We ran vdW-DF-cx on Al$_{3}$MnNi$_{2}$Y$_{3}$ (P$\bar{6}$2m) (-2.25% (0001) biaxial strain) and found that its density of electronic states g(E) within roughly 0.2 eV on either side of the Fermi level is 0.730 states/eV per atom, its degree of spin polarisation around E$_{F}$ is 6.28 % and its highest spin magnetic moment among all atomic sites is 2.540 Bohr magnetons. When La2RhIn4Pb2 (I4/mmm) is calculated with r²SCAN, the density of electronic states g(E) within roughly 0.2 eV on either side of the Fermi level is 0.393 states/eV per atom, the G$_{VRH}$ is 32.01 GPa, the Hill-averaged Young's modulus is 82.30 GPa, the single-crystal elastic constant C11 is 114.6 GPa, the single-crystal elastic constant C12 is 38.28 GPa and the single-crystal elastic constant C13 is 36.25 GPa. We ran r²SCAN on CuNiIr$_{4}$ (P3m1) and found that its density of electronic states g(E) within roughly 0.2 eV on either side of the Fermi level is 1.290 states/eV per atom. When Nb$_{2}$CSb MAX phase (P6$_{3}$/mmc) is calculated with r²SCAN+SOC, the density of electronic states g(E) within roughly 0.2 eV on either side of the Fermi level is 0.504 states/eV per atom. When HgCs (P$\bar{1}$) is calculated with r²SCAN, the density of electronic states g(E) within roughly 0.2 eV on either side of the Fermi level is 0.730 states/eV per atom, the G$_{VRH}$ is 2.76 GPa, the Hill-averaged Young's modulus is 7.36 GPa, the Poisson's ratio (Voigt–Reuss–Hill average) is 0.334, the longitudinal sound speed in the polycrystalline material is 1.397 km/s and the v$_{t}$ (polycrystal) is 0.697 km/s. We ran HSE on CuAuPd$_{6}$ (P4/mmm) (+1.2% strain applied along the [001] axis) (remark: doubtful) and found that its density of electronic states g(E) within roughly 0.2 eV on either side of the Fermi level is 0.758 states/eV per atom. We ran MS0 on Hf4MgN2Te (P-6m2) and found that its density of electronic states g(E) within roughly 0.2 eV on either side of the Fermi level is 0.456 states/eV per atom. When InFe$_{6}$Sb (P4/mmm) is calculated with SOGGA11, the density of electronic states g(E) within roughly 0.2 eV on either side of the Fermi level is 0.848 states/eV per atom, the degree of spin polarisation around E$_{F}$ is -20.71 % and the highest spin magnetic moment among all atomic sites is 2.488 Bohr magnetons. We ran rev-vdW-DF2 on δ′-NbN (P63/mmc) (+1.5% uniaxial strain along [11-20]) and found that its density of electronic states g(E) within roughly 0.2 eV on either side of the Fermi level is 0.209 states/eV per atom and its average Fermi velocity is 4.444 10⁵ m/s. When Ti2Ta2Nb2C3 (C2/m) (-0.75% biaxial strain in the (001) plane) is calculated with GGA-PBEsol, the density of electronic states g(E) within roughly 0.2 eV on either side of the Fermi level is 0.442 states/eV per atom, the E$_{strain}$ is 1.984 meV/atom and the half-trace of the in-plane stress tensor (compression negative) is -3.110 GPa. When Ga$_{4}$Ti$_{2}$Er (I4/mmm) (+1% (001) biaxial strain) is calculated with GGA-PBEsol (remark: doubtful), the density of electronic states g(E) within roughly 0.2 eV on either side of the Fermi level is 1.643 states/eV per atom, the degree of spin polarisation around E$_{F}$ is -50.02 % and the E$_{strain}$ is 3.570 meV/atom. When Nb$_{4}$Zr (C2/m) is calculated with optB86b-vdW, the density of electronic states g(E) within roughly 0.2 eV on either side of the Fermi level is 1.596 states/eV per atom. When NiNb4 (C2/m) (on the lattice of WNb4) is calculated with r²SCAN, the density of electronic states g(E) within roughly 0.2 eV on either side of the Fermi level is 1.131 states/eV per atom. When Ba$_{3}$Ge$_{2}$Si$_{2}$ (Immm) (P = 6 GPa) is calculated with rVV10, the density of electronic states g(E) within roughly 0.2 eV on either side of the Fermi level is 0.534 states/eV per atom. We ran LDA on Sb$_{3}$Se$_{4}$ (R$\bar{3}$m) and found that its density of electronic states g(E) within roughly 0.2 eV on either side of the Fermi level is 0.441 states/eV per atom. When Cd$_{3}$InPt$_{4}$La$_{2}$ (P$\bar{4}$m2) is calculated with GGA-PBEsol (remark: doubtful), the density of electronic states g(E) within roughly 0.2 eV on either side of the Fermi level is 0.547 states/eV per atom. When Pb$_{2}$H$_{3}$I (P$\bar{3}$m1) is calculated with HSE, the density of electronic states g(E) within roughly 0.2 eV on either side of the Fermi level is 0.014 states/eV per atom. We ran HSE on L12 trinickel aluminide (-0.8% strain applied along the [111] axis) and found that its density of electronic states g(E) within roughly 0.2 eV on either side of the Fermi level is 0.211 states/eV per atom, its degree of spin polarisation around E$_{F}$ is 16.89 % and its highest spin magnetic moment among all atomic sites is 0.556 Bohr magnetons. As measured, unstrained Ni3Al (cubic Cu3Au type (L1_2), Pm-3m) has an ordered moment of 0.075 μB (for Ni, magnetisation). We ran GGA-PBEsol on Pt$_{3}$Pd$_{2}$Co$_{4}$Fe (Pmm2) (P = 15 GPa) and found that its density of electronic states g(E) within roughly 0.2 eV on either side of the Fermi level is 1.022 states/eV per atom, its degree of spin polarisation around E$_{F}$ is -61.93 % and its highest spin magnetic moment among all atomic sites is 2.818 Bohr magnetons. We ran GGA-PBEsol on Sc4SnTe3 (Pm-3m) (on the lattice of Sc4GeTe3) and found that its density of electronic states g(E) within roughly 0.2 eV on either side of the Fermi level is 0.452 states/eV per atom, its G$_{VRH}$ is 39.71 GPa, its Hill-averaged Young's modulus is 103.0 GPa, its single-crystal elastic constant C11 is 208.8 GPa, its single-crystal elastic constant C12 is 22.80 GPa and its single-crystal elastic constant C44 is 20.57 GPa. We ran PBEsol+SOC on TiPo (P6$_{3}$/mmc) (remark: doubtful: the average over energy may be far from the value at the Fermi level itself, and can even change the other way) and found that its density of electronic states g(E) within roughly 0.2 eV on either side of the Fermi level is 1.052 states/eV per atom. When NbTi$_{2}$Te$_{4}$ (C2/m) (+2.25% (001) biaxial strain) is calculated with AM05, the density of electronic states g(E) within roughly 0.2 eV on either side of the Fermi level is 0.998 states/eV per atom and the highest spin magnetic moment among all atomic sites is 0.001 Bohr magnetons. When CrB-type vanadium monoboride (-0.75% strain applied along the [100] axis) is calculated with LDA, the density of electronic states g(E) within roughly 0.2 eV on either side of the Fermi level is 0.312 states/eV per atom and the average Fermi velocity is 4.028 10⁵ m/s. When FePt5 (Cmmm) is calculated with r²SCAN+rVV10, the density of electronic states g(E) within roughly 0.2 eV on either side of the Fermi level is 0.749 states/eV per atom, the degree of spin polarisation around E$_{F}$ is -12.79 % and the highest spin magnetic moment among all atomic sites is 3.487 Bohr magnetons. When Al$_{3}$Co$_{3}$NbTa (P4mm) (+2% (001) biaxial strain) is calculated with LDA, the density of electronic states g(E) within roughly 0.2 eV on either side of the Fermi level is 0.824 states/eV per atom. We ran LDA on AgPd$_{2}$Fe (P4/mmm) and found that its density of electronic states g(E) within roughly 0.2 eV on either side of the Fermi level is 0.714 states/eV per atom, its average Fermi velocity is 4.491 10⁵ m/s, its degree of spin polarisation around E$_{F}$ is -54.66 %, its highest spin magnetic moment among all atomic sites is 2.809 Bohr magnetons, its MAE (positive for easy axis) is -0.018 meV/atom and its MAE density (easy axis if positive) is -0.201 MJ/m³. When ordered Sn$_{0.6}$Si$_{0.4}$ (R$\bar{3}$m) (+2% (0001) biaxial strain) is calculated with vdW-DF-C09, the density of electronic states g(E) within roughly 0.2 eV on either side of the Fermi level is 0.042 states/eV per atom, the E$_{strain}$ is 8.114 meV/atom and the half-trace of the in-plane stress tensor (compression negative) is 2.144 GPa. When Mn4Fe2PbAs (P-4m2) is calculated with GGA-PBEsol (remark: doubtful), the density of electronic states g(E) within roughly 0.2 eV on either side of the Fermi level is 0.695 states/eV per atom, the degree of spin polarisation around E$_{F}$ is 56.10 % and the highest spin magnetic moment among all atomic sites is 3.007 Bohr magnetons. We ran r²SCAN on Ti$_{2}$ZrN$_{3}$ (I4/mmm) (-2.25% strain applied along the [110] axis) and found that its density of electronic states g(E) within roughly 0.2 eV on either side of the Fermi level is 0.373 states/eV per atom and its stress along the uniaxial loading direction (positive for tension) is -12.96 GPa. We ran rev-vdW-DF2 on Cu2CoSn (F-43m) and found that its density of electronic states g(E) within roughly 0.2 eV on either side of the Fermi level is 0.679 states/eV per atom and its average Fermi velocity is 4.761 10⁵ m/s. When HfTiSe2Te2 (C2/m) is calculated with r²SCAN+rVV10, the density of electronic states g(E) within roughly 0.2 eV on either side of the Fermi level is 0.233 states/eV per atom. We ran HSE on BiLaS (P4/nmm) (-1.6% (001) biaxial strain) (remark: doubtful: the k-mesh, or the interpolation on it, may be too coarse) and found that its density of electronic states g(E) within roughly 0.2 eV on either side of the Fermi level is 0.081 states/eV per atom.